Measurements on BN (hexagonal (layered), P63/mmc) find a smallest direct gap of 6.42 eV (film, 300 K, photocurrent excitation spectroscopy). Calculations on BN (boron nitride) in No. 187 (P = 1 GPa) with DFT-LDA yield a calculated minimum direct band gap of 4.223 eV.